Computed values

At the r2SCAN+rVV10 shifted to the HSE06 gap level, scandium sesquichloride (C2/m) shows a calculated E_onset − Eg of 0.05 eV, a direct absorption edge (α = 10 μm⁻¹) of 1.45 eV, an absorption coefficient at 589 nm from direct transitions of 36 per μm and an ideal PCE at 0.5 μm absorber thickness (direct transitions only) of 31.0 %. According to DFT-r2SCAN, RbZn4SbO7 (P63mc) has a mean Rb Bader volume of 21.9 Å³, a mean Zn Bader volume of 10.2 Å³, a mean Sb Bader volume of 9.2 Å³ and a mean O Bader volume of 13.1 Å³. According to DFT-r2SCAN, YbRhSn (P-62m) has an average volume per atom of 21 Å^3/atom. Measurements on it find a volume of 20.01 Å³/atom (diffraction). At the DFT-r2SCAN level, Sc2MgCu3 (P-3m1) shows a wavelength at the reflectance minimum of 490 nm and a reflectance at the dip minimum of 34 %. At the r2SCAN+U+rVV10 level, Tl2PbMnCl6 (P-1) shows a mean Tl Bader volume of 33.1 Å³, a mean Pb Bader volume of 23.3 Å³, a mean Mn Bader volume of 11.1 Å³ and a mean Cl Bader volume of 30.5 Å³. At the r2SCAN+rVV10 level, C28H40B2N8Ni (P-1) shows a Vzz(Ni) of -18.7 ×10²¹ V/m², a Ni quadrupolar asymmetry parameter ηQ of 0.10, a modulus of the nickel nuclear quadrupole coupling e²Qq/h of 73.1 MHz, a highest Ni NQR frequency of 36.6 MHz, a Vzz(B) of -2.00 ×10²¹ V/m² and a B quadrupolar asymmetry parameter ηQ of 0.83. At the DFT-r2SCAN level, BaFeZnGa2 (P4/mmm) shows a wavelength at the reflectance minimum of 560 nm and a reflectance at the dip minimum of 49 %. According to DFT-r2SCAN, Ba2Ir2Ge2B (C2/m) has a wavelength at the reflectance minimum of 520 nm and a reflectance at the dip minimum of 34 %.